[HSE12s] Ni2AuPb (P4/mmm) (remark: without LO-TO splitting): highest phonon wavenumber at q = 0 (without LO–TO splitting) = 187 cm-1
[Stillinger-Weber (force field)] Zn2Hg4Se5Te (P3m1), +2% biaxial strain in the (10-10) plane: strain energy Es = 5.506 meV/atom, mean in-plane normal stress in the tension-positive convention = 1.616 GPa
[PBEsol] K2C4N4IBr (C2/m): G_Hill = 3.17 GPa, Hill-averaged Young's modulus = 8.61 GPa, highest Γ-point phonon frequency of the simulation cell = 2137 cm-1, Poisson's ratio (Voigt–Reuss–Hill average) = 0.360, vL (polycrystal) = 2.578 km/s, vt (polycrystal) = 1.206 km/s
[HSE06] tungsten dinitride (Fd-3m): calculated min. direct gap = 1.352 eV
[HSE06] Ni2Ga2Sn (P-3m1): D(E) averaged from about 0.2 eV below to about 0.2 eV above EF = 0.198 states/eV per atom
[r²SCAN+SOC] ScCu4Cd (F-43m): D(E) averaged from about 0.2 eV below to about 0.2 eV above EF = 0.468 states/eV per atom
[r²SCAN] Cd2Zn5S7 (R3m): harmonic mean of the directional hole effective masses = 0.613 m0
[HSE06] Zr4W (I4/m): calculated band gap = 0.00 eV
[RPA@r²SCAN] HfRh2Zn (Fm-3m): formation enthalpy = -0.87 eV atom⁻¹
[PET-OMat-S (machine-learned potential)] YScGaN3 (P3m1): formation enthalpy = -1.19 eV atom⁻¹
[HSE06] MgPt2Ni (Cmmm), +2.25% shear strain between [010] and [100]: D(E) averaged from about 0.2 eV below to about 0.2 eV above EF = 0.238 states/eV per atom, spin polarization ratio near the Fermi energy = -19.91 %, max. atomic spin moment ms = 1.481 μ_B, strain energy Es = -5.568 meV/atom, τ = 3.038 GPa
[HSE06] YPd (Cmcm): calculated band gap = 0.00 eV
[SevenNet-0 (machine-learned potential)] YHf2N3 (P-3m1), -2% uniaxial strain along [0001]: atomic volume = 12.4 Å³ per atom
[HSE06] FeRh3Al2 (P4/mmm), +3% uniaxial strain along [100], other dimensions held: net magnetic moment μ = 0.76 μB/atom
[optB86b-vdW] Sb2Se2Te (R3m): atomic volume = 28.8 Å³ per atom; vs observed: volume 28.79 Å³/atom (diffraction)
[DD-RSH-CAM] KZrSbO5 (C2/c): calculated band gap = 5.50 eV
[PBEsol+SOC] Fe2CoNi3 (P2/m), on the lattice of Fe2CoPt3: D(E) averaged from about 0.2 eV below to about 0.2 eV above EF = 1.058 states/eV per atom, max. atomic spin moment ms = 2.965 μ_B, max. abs. orbital moment on a single atom = 0.112 μ_B
[HSE06] Sr3GeO (Pm-3m), on the lattice of Ca3GeO: lowest zone-center optical phonon frequency (negative if imaginary) = 68.65 cm-1
[r²SCAN] RuIrGeSi (Cmmm): unit-cell parameter a = 5.792 Å, lattice parameter b = 12.78 Å, c-axis length = 2.921 Å, calculated density = 12.10 g/cc, average distance from each atom to its closest neighbor = 2.537 Å
[r²SCAN] Mg2ScPd3 (P4/mmm), -1.5% uniaxial strain along [110] (remark: without LO-TO splitting): highest phonon wavenumber at q = 0 (without LO–TO splitting) = 301 cm-1
[PBEsol] NbMo (Imma): formation enthalpy = -0.12 eV atom⁻¹
[r²SCAN+D3(BJ)] enargite-type copper thiophosphate: lowest zone-center optical phonon frequency (negative if imaginary) = 67.62 cm-1, mean electronic dielectric constant ε∞ = 8.676, long-wavelength index of refraction (isotropic average) = 2.946
[HSEsol] TaCuAl (Imma): calculated band gap = 0.00 eV
[HSE06] SrCa2Si (P4/mmm), on the lattice of SrCa2Ga: D(E) averaged from about 0.2 eV below to about 0.2 eV above EF = 0.763 states/eV per atom, mean Fermi velocity ⟨vF⟩ = 4.229 10⁵ m/s